When the (100) surface of Ti6C2N (P42/mnm) (9.9 Å film) is calculated with HISS, the average DOS within approximately ±0.2 eV of the Fermi level is 0.395 states/eV per atom.
When PtIn2 (Fm-3m) is calculated with LDA, the average DOS within approximately ±0.4 eV of the Fermi level is 0.425 states/eV per atom.
When cubic PrAlO3 is calculated with HSE06, the net spin moment is 0.40 μB/atom.
When CdZnO2 (P3m1) is calculated with SevenNet-l3i5+D3(BJ) (machine-learned potential), the formation energy is -1.18 eV per atom.
When SnPtO4(100) (Cmmm) (thickness t = 13.1 Å) is calculated with HSE06 (remark: doubtful: it includes the strain energy of another functional's geometry), the specific surface energy is 1.72 J m-2.
When a neutral As vacancy (next to 3 Al and 1 Ga) in Al4GaP3As2 (Cm) (30-atom cell) is calculated with AK13, the total spin moment m_s of the cell is 1.002 μ_B and the largest local magnetic moment (spin contribution) is 0.288 μ_B.
We ran r2SCAN on a neutral missing Mn atom in CuMnSeTe (Cm) (32 atoms/cell) and found that its average DOS within approximately ±0.4 eV of the Fermi level is 0.600 states/eV per atom, its spin polarisation of the electronic states near the Fermi level is 7.02 %, its total spin moment m_s of the cell is 4.224 μ_B and its largest local magnetic moment (spin contribution) is 4.332 μ_B.
When YIrBi(10-10) (P-62m) (thickness t = 6.6 Å) is calculated with PBEsol, the average DOS within approximately ±0.2 eV of the Fermi level is 0.690 states/eV per atom.
We ran r2SCAN+D3(BJ)-ATM on the (100) surface of Pd4Au5 (I4/mmm) (8.5 Å film) and found that its specific surface energy is 1.81 J m-2.
When a neutral missing In atom (next to 6 As) in In4PAs3 (R-3m) (32-atom supercell, referenced to the pure elements) is calculated with r2SCAN, the formation enthalpy is 2.10 eV.
When a nanosheet of Hf2PtSe3Te3 (Cm) (2L) is calculated with rev-vdW-DF2 (remark: doubtful: the cells may differ in a second way, such as a distortion that only some of them made, so their differences needn't come from the stated change), the EA is 4.60 eV.
When an Au dopant on an Ag site (site 3 of 3) in Ag5Cu2 (I4/mmm) (1 out of 25) is calculated with optPBE-vdW, the average DOS within approximately ±0.4 eV of the Fermi level is 0.278 states/eV per atom.
When Ta5VMo4(110) (P4/mmm) (thickness t = 9.0 Å) is calculated with HSE06, the average DOS within approximately ±0.2 eV of the Fermi level is 0.661 states/eV per atom.
We ran PET-OMat-S (machine-learned potential) on Zr6NbRh5(001) (Immm) (thickness t = 20.6 Å) and found that its specific surface energy is 1.40 J m-2.
We ran mTASK on YAsSe(010) (Pnma) (thickness t = 5.8 Å) and found that its work function φ is 4.45 eV.
When the (001) surface of Mg2Au3Ag4 (C2/m) (8.1 Å film) is calculated with PBEsol, the specific surface energy is 1.29 J m-2.
We ran r2SCAN on Zr2AuZn (I4/mmm) and found that its average DOS within approximately ±0.4 eV of the Fermi level is 0.930 states/eV per atom.
When a neutral missing As atom in Rb2GeAs2 (Ibam) (30 atoms/cell) is calculated with AM05, the total spin moment m_s of the cell is 1.001 μ_B and the largest local magnetic moment (spin contribution) is 0.149 μ_B.
When Co2ZrGe2(100) (I4/mmm) (thickness t = 7.5 Å) is calculated with HSE06, the calculated electronic band gap is 0.00 eV.
When a neutral Se antisite on the Au site in KNaAu2Se2 (Amm2) (24 atoms/cell) is calculated with PBEsol, the total spin moment m_s of the cell is 0.912 μ_B and the largest local magnetic moment (spin contribution) is 0.178 μ_B.
When the (010) surface of Ga2SSeTe (Cc) (6.9 Å film) is calculated with r2SCAN-L, the calculated electronic band gap is 1.19 eV.
We ran N12 on NaLiRu2O6 (C2) (remark: doubtful: the cell and its end members may not have kept one structure) and found that its ΔH_mix relative to LiRuO3 (C2/m) and NaRuO3 (C2/m) is 20.94 meV/atom.
Experiment gives ZrSe2 (P-3m1) a smallest direct gap of 1.61 eV. When ZrSe2 (P63mc) is calculated with HSE06+D3, the calculated min. direct gap is 1.853 eV and the directionally averaged hole effective mass (harmonic mean) is 0.284 m_0.
We ran r2SCAN-L on NbB2 (P-3m1) and found that its average DOS within approximately ±0.4 eV of the Fermi level is 0.353 states/eV per atom.
We ran rVV10 on PbCdSn2S4 (Pm) and found that its formation energy is -0.61 eV per atom.
We ran optB88-vdW on a nanosheet of AlCl3 (R-3) (thickness 1 layer) and found that its calculated electronic band gap is 5.68 eV.
When a neutral missing O atom (site 3 of 3) in Sr2ZrTaO6 (P-1) (30-atom supercell, referenced to the pure elements) is calculated with HSE06 (remark: doubtful: it includes the strain energy of another functional's geometry), the formation enthalpy is 6.48 eV.
We ran r2SCAN on Pt substituting for Ni (next to 8 Ni and 4 Si) in VNi6Si (P4/mmm) (4.17% Pt) and found that its length of lattice vector a is 3.512 Å, its unit-cell parameter c is 7.026 Å, its average distance from the impurity site to the 12 nearest atoms is 2.538 Å and its change in cell volume per atom is 1.861 %.
When CaRu2O6(11-20) (P-31m) (thickness t = 10.4 Å) is calculated with r2SCAN, the specific surface energy is 0.89 J m-2.
When Co8Pt3 (C2/m) is calculated with PBEsol, the formation energy is -0.04 eV per atom.
We ran PBEsol on a (101) film of Ru2PtAl3 (about 11 Å thick ({310} on the underlying cubic axes), with Ge for the outermost Al) and found that its work function φ is 4.43 eV.
We ran PBEsol on Pd2Co2Ni2SiGe2 (Pm) and found that its formation energy is -0.40 eV per atom.